When Cs2InGaTe4 (I-42m) is calculated with Boltzmann equation in r²SCAN+rVV10, the relative coherence contribution to the lattice thermal conductivity at 300 K (dispersion-corrected r2SCAN) is 6.00 %, the κ<sub>L</sub>,max/κ<sub>L</sub>,min at 300 K (r2SCAN, BTE) is 2.60, the minimum principal component of κ<sub>ph</sub>(300 K) from the BTE at the r²SCAN level is 0.80 W/(m K), the mean relative phonon linewidth at 300 K (dispersion-corrected r2SCAN) is 2.1 % and the directionally averaged lattice thermal conductivity κ<sub>L</sub> at 300 K from the r2SCAN phonon BTE is 1.22 W/(m K).
When In3AsS3 (Cm) is calculated with Boltzmann equation in r²SCAN+rVV10, the relative coherence contribution to the lattice thermal conductivity at 300 K (dispersion-corrected r2SCAN) is 3.00 %, the κ<sub>L</sub>,max/κ<sub>L</sub>,min at 300 K (r2SCAN, BTE) is 2.92, the minimum principal component of κ<sub>ph</sub>(300 K) from the BTE at the r²SCAN level is 1.27 W/(m K), the mean relative phonon linewidth at 300 K (dispersion-corrected r2SCAN) is 2.5 % and the directionally averaged lattice thermal conductivity κ<sub>L</sub> at 300 K from the r2SCAN phonon BTE is 2.48 W/(m K).
We ran Boltzmann equation in r²SCAN+rVV10 on Cs<sub>2</sub>Pt<sub>3</sub>Se<sub>4</sub> (Fmmm, no. 69) and found that its relative coherence contribution to the lattice thermal conductivity at 300 K (dispersion-corrected r2SCAN) is 4.00 %, its κ<sub>L</sub>,max/κ<sub>L</sub>,min at 300 K (r2SCAN, BTE) is 5.97, its minimum principal component of κ<sub>ph</sub>(300 K) from the BTE at the r²SCAN level is 0.48 W/(m K), its mean relative phonon linewidth at 300 K (dispersion-corrected r2SCAN) is 1.1 % and its directionally averaged lattice thermal conductivity κ<sub>L</sub> at 300 K from the r2SCAN phonon BTE is 2.00 W/(m K).
We ran Boltzmann equation in r²SCAN+rVV10 on Cu<sub>2</sub>CdSnTe<sub>3</sub>S (Cm, no. 8) and found that its relative coherence contribution to the lattice thermal conductivity at 300 K (dispersion-corrected r2SCAN) is 2.00 %, its κ<sub>L</sub>,max/κ<sub>L</sub>,min at 300 K (r2SCAN, BTE) is 1.34, its minimum principal component of κ<sub>ph</sub>(300 K) from the BTE at the r²SCAN level is 3.30 W/(m K), its mean relative phonon linewidth at 300 K (dispersion-corrected r2SCAN) is 2.1 % and its directionally averaged lattice thermal conductivity κ<sub>L</sub> at 300 K from the r2SCAN phonon BTE is 3.93 W/(m K).
When Sc<sub>2</sub>TeSe<sub>2</sub> (Immm, no. 71) is calculated with Boltzmann equation in r²SCAN+rVV10, the relative coherence contribution to the lattice thermal conductivity at 300 K (dispersion-corrected r2SCAN) is 2.00 %, the κ<sub>L</sub>,max/κ<sub>L</sub>,min at 300 K (r2SCAN, BTE) is 1.65, the minimum principal component of κ<sub>ph</sub>(300 K) from the BTE at the r²SCAN level is 4.53 W/(m K), the mean relative phonon linewidth at 300 K (dispersion-corrected r2SCAN) is 1.8 % and the directionally averaged lattice thermal conductivity κ<sub>L</sub> at 300 K from the r2SCAN phonon BTE is 6.50 W/(m K).
When SrSc<sub>2</sub>Se<sub>4</sub> (P2/m, no. 10) is calculated with Boltzmann equation in r²SCAN+rVV10, the relative coherence contribution to the lattice thermal conductivity at 300 K (dispersion-corrected r2SCAN) is 3.00 %, the κ<sub>L</sub>,max/κ<sub>L</sub>,min at 300 K (r2SCAN, BTE) is 2.05, the minimum principal component of κ<sub>ph</sub>(300 K) from the BTE at the r²SCAN level is 2.75 W/(m K), the mean relative phonon linewidth at 300 K (dispersion-corrected r2SCAN) is 1.5 % and the directionally averaged lattice thermal conductivity κ<sub>L</sub> at 300 K from the r2SCAN phonon BTE is 4.29 W/(m K).
When KAsS<sub>2</sub> (Cc, no. 9) is calculated with Boltzmann equation in r²SCAN+rVV10, the relative coherence contribution to the lattice thermal conductivity at 300 K (dispersion-corrected r2SCAN) is 20 %, the κ<sub>L</sub>,max/κ<sub>L</sub>,min at 300 K (r2SCAN, BTE) is 1.76, the minimum principal component of κ<sub>ph</sub>(300 K) from the BTE at the r²SCAN level is 0.67 W/(m K), the mean relative phonon linewidth at 300 K (dispersion-corrected r2SCAN) is 3.6 % and the directionally averaged lattice thermal conductivity κ<sub>L</sub> at 300 K from the r2SCAN phonon BTE is 0.86 W/(m K).
We ran Boltzmann equation in r²SCAN+rVV10 on wurtzite cadmium sulphide (P6<sub>3</sub>mc, no. 186) and found that its relative coherence contribution to the lattice thermal conductivity at 300 K (dispersion-corrected r2SCAN) is 0.00 %, its κ<sub>L</sub>,max/κ<sub>L</sub>,min at 300 K (r2SCAN, BTE) is 1.08, its minimum principal component of κ<sub>ph</sub>(300 K) from the BTE at the r²SCAN level is 10.42 W/(m K), its mean relative phonon linewidth at 300 K (dispersion-corrected r2SCAN) is 0.9 % and its directionally averaged lattice thermal conductivity κ<sub>L</sub> at 300 K from the r2SCAN phonon BTE is 10.70 W/(m K). Measurements on it find a thermal conductivity of 16 W/(m K) (300 K).
When orthorhombic rubidium potassium indium arsenide (RbK2InAs2) (#64) is calculated with Boltzmann equation in r²SCAN+rVV10, the relative coherence contribution to the lattice thermal conductivity at 300 K (dispersion-corrected r2SCAN) is 19 %, the κ<sub>L</sub>,max/κ<sub>L</sub>,min at 300 K (r2SCAN, BTE) is 1.53, the minimum principal component of κ<sub>ph</sub>(300 K) from the BTE at the r²SCAN level is 0.66 W/(m K), the mean relative phonon linewidth at 300 K (dispersion-corrected r2SCAN) is 2.9 % and the directionally averaged lattice thermal conductivity κ<sub>L</sub> at 300 K from the r2SCAN phonon BTE is 0.86 W/(m K).
We ran Boltzmann equation in r²SCAN+rVV10 on Rb<sub>2</sub>HgZn<sub>2</sub>GeTe<sub>6</sub> (P2<sub>1</sub>, no. 4) and found that its relative coherence contribution to the lattice thermal conductivity at 300 K (dispersion-corrected r2SCAN) is 46 %, its κ<sub>L</sub>,max/κ<sub>L</sub>,min at 300 K (r2SCAN, BTE) is 1.37, its minimum principal component of κ<sub>ph</sub>(300 K) from the BTE at the r²SCAN level is 0.26 W/(m K), its mean relative phonon linewidth at 300 K (dispersion-corrected r2SCAN) is 6.2 % and its directionally averaged lattice thermal conductivity κ<sub>L</sub> at 300 K from the r2SCAN phonon BTE is 0.30 W/(m K).